{"compound": "LaYAuZn(110) surface", "space_group": "P4mm, no. 99", "system": "10.2 Å slab", "method": "r2SCAN+SOC", "density of states within about 0.2 eV of the Fermi level [states/eV per atom]": 0.759}
{"compound": "Ni8Al", "space_group": "I4/mmm", "method": "r2SCAN", "density of states within about 0.2 eV of the Fermi level [states/eV per atom]": 0.942, "spin polarisation near the Fermi level [%]": -60.11, "largest spin moment on one atom [μB]": 0.538}
{"compound": "HfNbRh6", "space_group": "P4/mmm, no. 123", "system": "point defect Nb(Rh)^{0} (site 2 of 2), 32-atom host supercell, chemical potentials taken from the elemental phases", "method": "PBEsol", "defect formation energy [eV]": 0.88}
{"compound": "TiV2N(100) surface", "space_group": "P4/nmm, no. 129", "system": "6.0 Å slab", "method": "r2SCAN", "surface energy [J/m²]": 2.92}
{"compound": "Sc2Pd3Sn2", "space_group": "R3m", "system": "neutral Sc vacancy (11-fold site), 28-atom cell, from the pure elements", "method": "r2SCAN", "defect formation energy [eV]": 3.15}
{"compound": "Y3IrRhPtZn3", "space_group": "P3", "system": "neutral Rh interstitial, 27-atom cell, from the pure elements", "method": "r2SCAN", "defect formation energy [eV]": 1.33}
{"compound": "Mg2YAu(010) surface", "space_group": "Cmcm, no. 63", "system": "15.2 Å slab", "method": "LDA", "work function [eV]": 3.14}
{"compound": "Fe2Co", "space_group": "P-3m1", "system": "Ni substituting for Co, 1 in 9", "method": "BEEF-vdW", "density of states within about 0.4 eV of the Fermi level [states/eV per atom]": 0.794, "spin polarisation near the Fermi level [%]": -47.98, "net spin moment of the cell [μB]": 60.74, "largest spin moment on one atom [μB]": 2.552}
{"compound": "Y3MoC3", "space_group": "Cmcm, no. 63", "system": "point defect La(Y) (site 1 of 2), doped with 16.7% lanthanum", "method": "LDA", "density of states within about 0.4 eV of the Fermi level [states/eV per atom]": 0.389}
{"compound": "La4Ni3Pb4", "space_group": "R3", "method": "r2SCAN", "lattice constant a [Å]": 9.849, "lattice constant c [Å]": 10.41}
{"compound": "Ta5Cu4Ge4(101) surface", "space_group": "I4/m, no. 87", "system": "10.3 Å slab", "method": "PET-OMat-S (machine-learned potential)", "surface energy [J/m²]": 1.91}
{"compound": "Sc3PtGa2Al3(10-10) surface", "space_group": "P-62m, no. 189", "system": "17.3 Å slab", "method": "HSE06", "calculated band gap [eV]": 0.00}
{"compound": "Ta4Mo3", "space_group": "C2/m", "method": "HSE06", "calculated band gap [eV]": 0.00}
{"compound": "ordered In0.2Al0.8P0.4As0.6(010) surface", "space_group": "Cm, no. 8", "system": "6.0 Å slab", "method": "HSE06", "surface energy [J/m²]": 0.86}
{"compound": "ScBiS2(010) surface", "space_group": "C2/c, no. 15", "system": "5.5 Å slab", "method": "PBEsol", "electron affinity [eV]": 4.28}
{"compound": "Sr8Si3GeO16", "space_group": "P1", "method": "rigid-ion Morse (force field)", "bulk modulus [GPa]": 72}
{"compound": "Y3PSe2", "space_group": "P-3m1, no. 164", "method": "PET-OMat-S (machine-learned potential)", "remark": "without LO-TO splitting", "top optical phonon [cm⁻¹]": 296}
{"compound": "Cu2HgGeS3Se", "space_group": "Cm, no. 8", "system": "point defect Te(Se), 1-in-4 replacement", "method": "PET-OMat-S (machine-learned potential)", "substitution energy [eV]": 0.45}
{"compound": "InGaAlP3(010) surface", "space_group": "Cc, no. 9", "system": "5.9 Å slab", "method": "LDA", "remark": "doubtful: it includes the strain energy of another functional's geometry", "surface energy [J/m²]": 1.03}
{"compound": "ScSbSe", "system": "(110)-oriented film, ca. 11 Å thick, in the ordered crystal's own setting, outermost Sc sites occupied by Al", "method": "r2SCAN", "density of states within about 0.2 eV of the Fermi level [states/eV per atom]": 0.477}
{"compound": "LaScAl2", "space_group": "P4/mmm, no. 123", "system": "point defect Zn(Al), doped with 5% zinc", "method": "PBEsol", "density of states within about 0.4 eV of the Fermi level [states/eV per atom]": 0.618}
{"compound": "PtCoCu2Al4", "space_group": "I4/mmm", "method": "PET-OMat-S (machine-learned potential)", "shear modulus (Hill average) [GPa]": 39.29, "Young's modulus (Hill average) [GPa]": 108.0, "highest zone-centre vibration of the computed cell [cm⁻¹]": 348.1, "energy of mixing from PtCu3Al4 and PtCo3Al4 in the Im-3m structure [meV/atom]": -4.304, "Poisson's ratio (Hill average)": 0.375}
{"compound": "Ca2RuH6", "space_group": "Fm-3m", "method": "SevenNet-0 (machine-learned potential)", "bulk modulus [GPa]": 49}
{"compound": "OsOCl2", "space_group": "Immm, no. 71", "method": "r2SCAN+D3(BJ)", "volume [Å³ per atom]": 18.4}
{"compound": "MgY2O4", "space_group": "Imma", "system": "neutral Mg-on-Y antisite (6-fold site), 28-atom cell", "method": "HSE06", "calculated widest gap near the Fermi level [eV]": 4.665, "calculated gap between filled and empty levels [eV]": 0.000, "net spin moment of the cell [μB]": 1, "largest spin moment on one atom [μB]": 0.252}
{"compound": "ScPO3", "space_group": "R3m, no. 160", "method": "PBEsol", "bulk modulus [GPa]": 92}
{"compound": "CrNiRh2", "space_group": "P4/mmm, no. 123", "method": "PBEsol", "net moment [μB per atom]": 0.21}
{"compound": "InTeI", "space_group": "C2/m, no. 12", "system": "point defect Te(I)^{0}, 36-atom host supercell, chemical potentials taken from the elemental phases", "method": "r2SCAN+D3(BJ)", "defect formation energy [eV]": 1.84}
{"compound": "ordered Si0.25Ge0.75SSe", "space_group": "P1, no. 1", "method": "rev-vdW-DF2", "volume [Å³ per atom]": 25.7}
{"compound": "ordered Ge0.25Si0.75", "space_group": "P-4m2, no. 115", "method": "PET-OMat-S (machine-learned potential)", "volume [Å³ per atom]": 21.1}
{"compound": "V3W3Cr2", "space_group": "Immm, no. 71", "method": "PET-OMat-S (machine-learned potential)", "remark": "without LO-TO splitting", "top optical phonon [cm⁻¹]": 304}
{"compound": "HoTiGe", "space_group": "P4/nmm", "method": "SCAN+rVV10", "density of states within about 0.2 eV of the Fermi level [states/eV per atom]": 0.678, "spin polarisation near the Fermi level [%]": 14.42, "largest spin moment on one atom [μB]": 4.087, "experiment": "ordered moment 10 μB (for Ho, at 2 K, by neutron diffraction, on a powder)"}